Simulation summary

Within Stillinger-Weber (force field), zinc-blende ZnSe [F-43m, cubic] ((111) biaxial strain, ε = -1%) is found to have an average volume per atom of 22.5 Å^3/atom. In experiments on unstrained ZnSe (F-43m), the volume is 22.55 Å³/atom (diffraction). Within GGA-PBE, rhombohedral germanium monotelluride is found to have an average volume per atom of 28.1 Å^3/atom. As measured, GeTe (Fm-3m) has a volume of 26.81 Å³/atom (diffraction). niccolite (nickel arsenide) (uniaxial [0001] strain of +1.5%) was studied in GGA-PBEsol, where its lowest optical phonon frequency at Γ (imaginary shown as negative) equals 121.2 1/cm. GaAlN2 [R-3m] (+2% biaxial strain in the (11-20) plane) was studied in PBEsol on HSE06 bands + SOC, where its electron mobility (directional average, 300 K) equals 478.5 cm²/(V s), its average electron mobility in the strained plane at 300 K equals 501.7 cm²/(V s), its electron drift mobility at 300 K, perpendicular to the strain plane equals 432.2 cm²/(V s), its direction-averaged hole drift mobility at 300 K equals 48.18 cm²/(V s), its μh (strain-plane average, 300 K) equals 16.16 cm²/(V s) and its hole drift mobility perpendicular to the plane of strain (T = 300 K) equals 112.2 cm²/(V s). In experiments on Al0.5Ga0.5N (alloy, P63mc), the electron mobility is 33.6 cm²/(V s) (film, doped, 1.4e+18 carriers per cm³, 295 K, Hall mobility, van der Pauw Hall effect). In experiments on Al0.5Ga0.5N (alloy, wurtzite, P63mc), the hole mobility is 2.7 cm²/(V s) (film, 2.2e+17 carriers per cm³, p-type, Mg-doped, on AlN/sapphire template). zinc-blende GaAs [F-43m] was studied in r²SCAN, where its average volume per atom equals 22.9 Å^3/atom. As measured, it has a volume of 22.59 Å³/atom (diffraction). Within GW (G₀W₀@PBE), zinc-blende ZnS [F-43m, cubic] (at a pressure of 1.5 GPa) is found to have a theoretical energy gap of 3.45 eV. Measurements on ZnS (cubic, F-43m) at ambient pressure find a band gap of 3.8 eV (single crystal). LuAuGe [P63mc, hexagonal] ((0001) biaxial strain, ε = +3%) was studied in PET-OMAD-S (machine-learned potential), where its E_strained − E_unstrained equals 24.67 meV per atom and its average of the two in-plane principal stresses (tension taken as positive) equals 6.391 GPa. AlBP2 [R3m, rhombohedral] (uniaxial [0001] strain of +1.6%) was studied in PET-MAD-S 1.6 (machine-learned potential), where its lowest optical phonon frequency at Γ (imaginary shown as negative) equals 148.3 1/cm.